DFT results

Q: What does r2SCAN+U give for monoclinic Ni₂ZrO₅ in P2₁/c, No. 14 (remark: the magnetic order is undecided)?
A: The largest atomic moment is 1.22 μB, the magnetisation is 0.28 T, the size of the spin polarisation at Fermi level is 100 % and the lead of parallel spins over the best other order is 0.0 meV per magnetic atom.

Q: What does DFT-r2SCAN give for triclinic Mg₂TaO₄ in P1, No. 1?
A: The largest atomic moment is 0.21 μB, the magnetisation is 0.00 T and the lead of parallel spins over the best other order is -11 meV per magnetic atom.

Task: estimate the DFT-r2SCAN result for Ni2TiS4 in Imma.
Answer: largest atomic moment 1.06 μB, magnetisation 0.00 T and size of the spin polarisation at Fermi level 81 %

Q: What does DFT-r2SCAN give for Mn7C in P-1?
A: The largest atomic moment is 3.75 μB, the magnetisation is 0.00 T, the size of the spin polarisation at Fermi level is 0.00 % and the lead of parallel spins over the best other order is -170 meV per magnetic atom.

Task: estimate the DFT-r2SCAN result for Mn4AlSnGe in P4/nmm.
Answer: largest atomic moment 3.94 μB and lead of parallel spins over the best other order -77 meV per magnetic atom

Q: What does r2SCAN+rVV10 give for tetragonal Mn₅AgAs₂ in I4/mmm, No. 139 (remark: the magnetic order is undecided)?
A: The largest atomic moment is 3.97 μB, the magnetisation is 0.28 T, the size of the spin polarisation at Fermi level is 4 % and the lead of parallel spins over the best other order is -136 meV per magnetic atom.

Q: What does r2SCAN+U give for tetragonal NiWSiO₆ in I4₁/amd, No. 141?
A: The largest atomic moment is 1.72 μB, the magnetisation is 0.00 T and the lead of parallel spins over the best other order is -2 meV per magnetic atom.

Q: What does r2SCAN+U give for triclinic Cs₃FeI₃Br₂F in P1, No. 1 (remark: the magnetic order is undecided)?
A: The largest atomic moment is 3.25 μB, the magnetisation is 0.10 T and the lead of parallel spins over the best other order is 0.0 meV per magnetic atom.

Q: What does DFT-r2SCAN give for fcc iron(I) hydride?
A: The largest atomic moment is 2.48 μB, the magnetisation is 2.18 T, the size of the spin polarisation at Fermi level is 59 % and the lead of parallel spins over the best other order is 73 meV per magnetic atom.
In the lab, FeH (P63/mmc) shows an ordered moment of 2.2 μB (powder, for Fe). In the lab, FeH (ε' (double hcp), P63/mmc) shows a saturation moment per atom of 1.1 μB (0 K, approximate, x about 1).

Q: What does DFT-r2SCAN give for monoclinic V₈WGe in C2/m, No. 12?
A: The largest atomic moment is 0.49 μB, the magnetisation is 0.13 T, the size of the spin polarisation at Fermi level is 2 % and the lead of parallel spins over the best other order is 6.7 meV per magnetic atom.

Q: What does r2SCAN+rVV10 give for orthorhombic VHBr in Pmmn, No. 59?
A: The largest atomic moment is 1.73 μB, the magnetisation is 0.00 T and the lead of parallel spins over the best other order is -271 meV per magnetic atom.

Task: estimate the r2SCAN+U result for PrEuTiO4 in P21 (remark: 4f moments left out; the magnetic order is undecided).
Answer: largest atomic moment 6.62 μB, magnetisation 0.95 T and lead of parallel spins over the best other order 0.0 meV per magnetic atom

Task: estimate the DFT-r2SCAN result for cubic Fe₄CN₃ in P4̄3m, No. 215.
Answer: largest atomic moment 2.78 μB, magnetisation 0.00 T, size of the spin polarisation at Fermi level 0.00 % and lead of parallel spins over the best other order -36.7 meV per magnetic atom

Q: What does r2SCAN+U give for orthorhombic CsCr₂OsO₆ in Cmcm, No. 63 (remark: the magnetic order is undecided)?
A: The largest atomic moment is 2.42 μB, the magnetisation is 0.00 T and the lead of parallel spins over the best other order is -46 meV per magnetic atom.

Q: What does DFT-r2SCAN give for NaFeO2 in P31c?
A: The largest atomic moment is 3.55 μB, the magnetisation is 0.00 T and the lead of parallel spins over the best other order is -356 meV per magnetic atom.
Experimentally, NaFeO2 (R-3m) has a saturation moment per atom of 1.25 μB (in a saturating field, pulsed-field magnetization to 25 T). Experimentally, NaFeO2 (β, Pna21) has an ordered moment of 4.2 μB (for Fe, 290 K).

Task: estimate the DFT-r2SCAN result for monoclinic ScOsO₄ in P2₁/c, No. 14.
Answer: largest atomic moment 1.14 μB, magnetisation 0.00 T and lead of parallel spins over the best other order -267 meV per magnetic atom

Task: estimate the DFT-r2SCAN result for hexagonal MgRu in P6₃/mmc, No. 194 (remark: the magnetic order is undecided).
Answer: largest atomic moment 0.32 μB, magnetisation 0.00 T, size of the spin polarisation at Fermi level 0.00 % and lead of parallel spins over the best other order -4 meV per magnetic atom

Q: What does r2SCAN+U give for monoclinic NiPd₂O₃ in Cm, No. 8?
A: The largest atomic moment is 1.69 μB, the magnetisation is 0.01 T, the size of the spin polarisation at Fermi level is 16 % and the lead of parallel spins over the best other order is -88 meV per magnetic atom.

Q: What does DFT-r2SCAN give for ZrTi2Ni3As in P4/nmm (remark: the magnetic order is undecided)?
A: The largest atomic moment is 0.62 μB, the magnetisation is 0.10 T, the size of the spin polarisation at Fermi level is 13 % and the lead of parallel spins over the best other order is 0.0 meV per magnetic atom.

Q: What does DFT-r2SCAN give for monoclinic Y₄Co₃Ni in Cc, No. 9 (remark: the magnetic order is undecided)?
A: The largest atomic moment is 1.46 μB, the magnetisation is 0.06 T, the size of the spin polarisation at Fermi level is 7 % and the lead of parallel spins over the best other order is -38 meV per magnetic atom.

Q: What does r2SCAN+rVV10 give for hexagonal Ti₂V₃P₅ in P6₃/mmc, No. 194?
A: The largest atomic moment is 1.37 μB, the magnetisation is 0.00 T, the size of the spin polarisation at Fermi level is 0.00 % and the lead of parallel spins over the best other order is -82 meV per magnetic atom.

Task: estimate the r2SCAN+U+rVV10 result for Ti2SnO4 in Pmma (remark: the magnetic order is undecided).
Answer: largest atomic moment 0.24 μB, magnetisation 0.02 T, size of the spin polarisation at Fermi level 35 % and lead of parallel spins over the best other order 0.0 meV per magnetic atom

Task: estimate the DFT-r2SCAN result for monoclinic Mg₂ZrCr in C2/m, No. 12.
Answer: largest atomic moment 3.65 μB, magnetisation 0.32 T, size of the spin polarisation at Fermi level 17 % and lead of parallel spins over the best other order 56 meV per magnetic atom

Q: What does DFT-r2SCAN give for monoclinic ordered W₀.₅Mo₀.₅N₂ in C2, No. 5?
A: The largest atomic moment is 0.87 μB, the magnetisation is 0.00 T and the size of the spin polarisation at Fermi level is 2 %.

Q: What does DFT-r2SCAN give for orthorhombic TiVN₂ in Pmmn, No. 59?
A: The largest atomic moment is 1.46 μB, the magnetisation is 0.00 T, the size of the spin polarisation at Fermi level is 0.00 % and the lead of parallel spins over the best other order is -165 meV per magnetic atom.

Q: What does r2SCAN+rVV10 give for rhombohedral Cu₂MnV₃S₈ in R3̄m, No. 166?
A: The largest atomic moment is 3.39 μB, the magnetisation is 0.39 T, the size of the spin polarisation at Fermi level is 99 % and the lead of parallel spins over the best other order is 13 meV per magnetic atom.

Q: What does r2SCAN+rVV10 give for triclinic Cu₂SeO₆ in P1̄, No. 2 (remark: the magnetic order is undecided)?
A: The largest atomic moment is 0.65 μB, the magnetisation is 0.00 T and the lead of parallel spins over the best other order is -17 meV per magnetic atom.

Q: What does r2SCAN+U give for triclinic Li₂Cr₂[BO₂(OH)]₃(BO₃) in P1, No. 1 (remark: the magnetic order is undecided)?
A: The largest atomic moment is 2.39 μB, the magnetisation is 0.30 T and the lead of parallel spins over the best other order is 0.0 meV per magnetic atom.

Q: What does DFT-r2SCAN give for rhombohedral Hg₆TiV₂S₆ in R3̄, No. 148 (remark: the magnetic order is undecided)?
A: The largest atomic moment is 1.18 μB, the magnetisation is 0.08 T, the size of the spin polarisation at Fermi level is 44 % and the lead of parallel spins over the best other order is 1 meV per magnetic atom.

Task: estimate the r2SCAN+U result for monoclinic Mg₂CoWO₆ in C2/m, No. 12.
Answer: largest atomic moment 2.61 μB, magnetisation 0.00 T and lead of parallel spins over the best other order -13 meV per magnetic atom

Task: estimate the r2SCAN+U result for monoclinic ferrous oxide (FeO) in C2/c, No. 15.
Answer: largest atomic moment 3.37 μB, magnetisation 0.00 T and lead of parallel spins over the best other order -60 meV per magnetic atom
In experiments on FeO (Fm-3m), the ordered moment is 4.03 μB (for Fe, for the composition Fe₀.₉₉O, at 8 K, by neutron diffraction, on a powder).

Q: What does DFT-r2SCAN give for tetragonal Li₃MgMn₄SiAs₃ in P4mm, No. 99?
A: The largest atomic moment is 3.67 μB, the magnetisation is 0.00 T, the size of the spin polarisation at Fermi level is 0.00 % and the lead of parallel spins over the best other order is -342.5 meV per magnetic atom.